DFT results

Formula	Space group	Case	Functional	Volume per atom [A^3/atom]	experiment
L12 LuPt<sub>3</sub>	-	-	r2SCAN meta-GGA	17	volume = 16.33 Å³/atom (diffraction)
SrMgO<sub>2</sub>	#123	-	r2SCAN meta-GGA	14	-
Ga2PAs	P3m1	-	GFN1-xTB (tight binding)	23	-
rocksalt RbCl	#225	-	SCAN	36	volume = 35.63 Å³/atom (diffraction)
IrPd	#123	-	DFT (PBE)	15	-
diamond cubic Sn	-	-	PET-OMAD-S (machine-learned potential)	35	volume = 34.19 Å³/atom (diffraction)
D022 NbAl<sub>3</sub>	-	-	r2SCAN meta-GGA	16	-
Hg2SeS	P-4m2	-	Stillinger-Weber (force field)	27	-
SiSn	#187	-2.4% isotropic strain within the (0001) plane	PBE+D3(BJ)	26	-
antiperovskite Ti<sub>3</sub>InC	-	-	DFT (PBEsol)	15	-
rutile SnO<sub>2</sub>	#136	-	DFT (PBEsol)	12	volume = 11.92 Å³/atom (diffraction)
face-centered cubic Li	-	-	MEAM (force field)	21	volume = 21.35 Å³/atom (diffraction)